Computed values

[r2SCAN] IrLaSb in Pnma: ΔEf = -0.99 eV per atom
[rev-vdW-DF2] TiTe3 in P21/m: ΔEf = -0.51 eV per atom
[r2SCAN] ZnNa2F4 in Pbca: ΔEf = -2.81 eV per atom
[r2SCAN] VNbCs2O6 in P21: ΔEf = -2.64 eV per atom
[PBE] NbTa in P4/mmm: ΔEf = 0.16 eV per atom
[r2SCAN] NaYF4 in P4/nbm: ΔEf = -4.01 eV per atom [measured: NaYF4 (alloy, P-6): formation enthalpy = -2311 kJ/mol, or -3.992 eV/atom (298 K, oxide melt solution calorimetry)]
[r2SCAN] TlYO3 in R-3: ΔEf = -2.27 eV per atom
[r2SCAN] Cs2Zn(CO3)2 in I-42d: ΔEf = -1.70 eV per atom
[rev-vdW-DF2] Sn2SeS in P21/m: ΔEf = -0.50 eV per atom
[r2SCAN] NbMgF6 in P4/m: ΔEf = -3.42 eV per atom
[r2SCAN+rVV10] Ni5GeTe2 in I4/mmm: ΔEf = -0.26 eV per atom
[HSE06] Y2PoO2 in I4/mmm: ΔEf = -3.05 eV per atom